DFT results

When Au2CuClBr2 in P3m1, No. 156 is calculated with PBE+D3(BJ), the average volume per atom is 20.7 Å^3/atom. We ran SevenNet-0 (machine-learned potential) on HfNb2CN2 in P3m1 and found that its average volume per atom is 11.4 Å^3/atom. We ran MACE-MPA-0 (machine-learned potential) on Ti6AlSiC4 in P-6m2 (at 8 GPa) and found that its average volume per atom is 11.8 Å^3/atom. When TiSnO4 in Pnc2 is calculated with rSCAN, the average volume per atom is 11.1 Å^3/atom. When Mg2CdZnO4 in Pm, No. 6 (under biaxial strain of -2% in the (001) plane) is calculated with SevenNet-l3i5 (machine-learned potential), the average volume per atom is 13.1 Å^3/atom. Experimentally, unstrained Al2O3 (C2/m) has a volume of 9.37 Å³/atom (diffraction). We ran PET-OMAD-S (machine-learned potential) on θ-Al2O3 in C2/m (+1% biaxial strain in the (001) plane) and found that its average volume per atom is 9.6 Å^3/atom. When CaAl2HfO6 in R32, No. 155 is calculated with PBEsol, the average volume per atom is 9.8 Å^3/atom. We ran CHGNet 0.3.0 (machine-learned potential) on Fe2CoPt2Ir3 in Pmm2, No. 25 (under biaxial strain of -1% in the (010) plane) and found that its average volume per atom is 13.5 Å^3/atom. We ran PBEsol on Al6P3As2Sb in C2, No. 5 and found that its average volume per atom is 22.6 Å^3/atom. We ran GFN1-xTB (tight binding) on In2GaAlN4 in P3m1 (P3m1 order with 40% unlike pairs) and found that its average volume per atom is 14.9 Å^3/atom. Measurements on K2SeBr6 (Fm-3m) at ambient pressure find a volume of 30.91 Å³/atom (diffraction). We ran LDA on K2SeBr6 in Fm-3m, No. 225 (3 GPa) and found that its average volume per atom is 25.9 Å^3/atom. We ran vdW-DF on AuCuCd2Si2 in F222, No. 22 and found that its average volume per atom is 19.4 Å^3/atom. We ran PBEsol on GeSiO4 in P321 and found that its average volume per atom is 16.9 Å^3/atom. We ran PET-OMat-S (machine-learned potential) on Hf3VO8 in Amm2, No. 38 and found that its average volume per atom is 10.9 Å^3/atom. When Pb6SeS5 in C2/m, No. 12 (under biaxial strain of +1.5% in the (010) plane) is calculated with PBE, the average volume per atom is 28.1 Å^3/atom. We ran PET-OMAD-S (machine-learned potential) on Al3Ga3N4As2 in Amm2 and found that its average volume per atom is 14.8 Å^3/atom. Experiment gives TaIr3 (Pm-3m) a volume of 14.67 Å³/atom (diffraction). We ran vdW-DF-C09 on L12 TaIr3 in Pm-3m, No. 221 and found that its average volume per atom is 14.7 Å^3/atom. We ran LDA on Sn2SrTi3O9 in Cmmm, No. 65 (4 GPa) and found that its average volume per atom is 11.4 Å^3/atom. When Cr2ZrCN2 in I4mm, No. 107 (under biaxial strain of -2.4% in the (001) plane) is calculated with r²SCAN, the average volume per atom is 10.0 Å^3/atom. When AuBiSSe in R3m, No. 160 is calculated with PW91, the average volume per atom is 23.6 Å^3/atom. We ran PBE on Al3PAsSb in P3m1, No. 156 and found that its average volume per atom is 24.7 Å^3/atom. We ran PET-OMat-S (machine-learned potential) on PtPdSi2 in P2_1/m, No. 11 (under biaxial strain of -2% in the (010) plane) and found that its average volume per atom is 15.0 Å^3/atom. In experiments on Ta (P-421m), the volume is 18.34 Å³/atom (diffraction). When omega-Ta in P6/mmm, No. 191 is calculated with SCAN, the average volume per atom is 17.9 Å^3/atom. We ran CHGNet 0.3.0+D3(BJ) (machine-learned potential) on Zr2SnSiO8 in I-4m2, No. 119 (under biaxial strain of +1% in the (001) plane) and found that its average volume per atom is 12.5 Å^3/atom.